Calculated properties

Compound, Symmetry, System, Functional, Volume [Å^3/atom], lab value
2H-copper aluminum oxide, -, P = 15 GPa, SevenNet-0 (machine-learned potential), 9.4, CuAlO2 (P63/mmc) at ambient pressure: volume 9.99 Å³/atom (diffraction)
SnSiO4, Pmma, at 3 GPa, PBE, 22.0, -